First-principles data

Compound; Symmetry; System; Method; Remark; Result; experiment
HfZrZn2; P4/mmm; neutral point defect C_i, 32-atom cell, from the pure elements; HSE06; doubtful: it includes the strain energy of another functional's geometry; formation energy E_f 0.32 eV; -
MnPd4; I4/m; (001) surface, 3.9 Å film; HLE17; not the ground state; "density of states N(E) averaged over approximately E_F ± 0.2 eV 0.349 states/eV per atom; spin polarisation in the vicinity of the Fermi level 11.60 %; largest on-site spin moment 4.419 μ_B"; -
Zr4Ti4CuAg3; Cm; -; PET-OMat-S (machine-learned potential); -; "polycrystalline shear wave velocity 2.443 km s⁻¹; elastic Debye temperature θ_D 305.5 K"; -
Zr2AlFe7Au2; Pm; far pair; r2SCAN; -; "density of states N(E) averaged over approximately E_F ± 0.4 eV 0.674 states/eV per atom; spin polarisation in the vicinity of the Fermi level -35.01 %; net spin magnetic moment per cell 32.69 μ_B; largest on-site spin moment 2.760 μ_B; E_int of the pair (< 0 for attraction) -0.133 eV"; -
PbSe2; I4/mcm; V substituting for Pb, 12.5% V; TM; doubtful: the moment doesn't fit the electron count, so bands are partly filled on this k-mesh; "net spin magnetic moment per cell 2.844 μ_B; largest on-site spin moment 2.205 μ_B"; -
Bi3ScO6; R-3; -; SevenNet-0 (machine-learned potential); -; "second-order elastic constant C44 27.74 GPa; Γ-point frequency of the computational cell's topmost phonon branch 555.5 cm⁻¹; isotropic Poisson ratio (VRH) 0.310; polycrystalline longitudinal sound velocity 3.688 km s⁻¹; polycrystalline shear wave velocity 1.933 km s⁻¹; elastic Debye temperature θ_D 254.3 K"; -
CsKZnSn; Ama2; (010) surface, 12.3 Å film; HSE06; -; ionization potential 2.33 eV; -
Mn3Zn2Ga2 (100); C2/m; 13.4 Å film; LDA; -; work function Φ 4.41 eV; -
Al3GaSe2S2Te2; P1; -; MS-PBEl; -; "lowest photon energy hν with α ≥ 10 μm⁻¹ 3.379 eV; reflectivity at 589 nm 20.76 %; index of refraction n for 589 nm light 2.674; extinction coefficient k at 589 nm 0.000; index of refraction n for 193 nm light 2.116; extinction coefficient k at 193 nm 1.986"; -
NdY3S6 (010); P21/m; 5.9 Å film; HSE06; -; net magnetization 0.30 Bohr magnetons per atom; -
Ba2SrFeSn2O9; P3m1; -; HSE06; -; theoretical band gap 0.00 eV; -
AgHg2AlS4; I-42m; -; vdW-DF3-opt1; doubtful: it includes the strain energy of another functional's geometry; E_f -0.54 eV per atom; -
Ga5N2P2Sb; R3m; (11-20) surface, 7.3 Å film; HISS+SOC; -; theoretical smallest valence-to-conduction band gap at the same k-point 0.855 eV; -
calcium oxide (CaO); -; point defect H_O, 1 in 27; LDA; doubtful: it includes the strain energy of another functional's geometry; substitution energy 6.33 eV; -
TiSn2; Fddd; -; PBEsol; -; density of states N(E) averaged over approximately E_F ± 0.4 eV 0.750 states/eV per atom; -
UCuPO; P4/nmm; -; MS-PBEl; -; theoretical band gap 0.00 eV; -
Ba2HgAsSb; P21/m; (100) surface, 15.3 Å film; optB88-vdW; doubtful: it includes the strain energy of another functional's geometry; E_surf 0.40 J m⁻²; -
ScPdSi; P31m; -; LDA; -; density of states N(E) averaged over approximately E_F ± 0.4 eV 0.548 states/eV per atom; -
In4P3As; P3m1; point defect Sn_In (site 4 of 8), 1 in 24; r²SCAN0; -; "theoretical largest E_g near the Fermi energy 0.962 eV; theoretical energy separation between the highest filled and lowest empty states 0.000 eV"; -
AsSeCl; P63mc; -; HSE06+D3(BJ); -; theoretical band gap 1.68 eV; -
Zn2C2P3N; Cc; -; PET-OMAD-S (machine-learned potential); -; E_f 0.43 eV per atom; -
Cs2ZnP2Se6; P-1; point defect I_Se (site 1 of 6), 1 in 24; HSE06; -; substitution energy 0.42 eV; -
Cu3P2O8; R3; -; HSEsol; not the ground state; "theoretical energy separation between the highest filled and lowest empty states 3.234 eV; largest on-site spin moment 0.770 μ_B"; Cu3P2O8 (P-1): ordered moment 0.68 μB (for Cu)
SrCa2Ga2; I4/mmm; (100) surface, 7.3 Å film; HSEsol; -; density of states N(E) averaged over approximately E_F ± 0.2 eV 0.622 states/eV per atom; -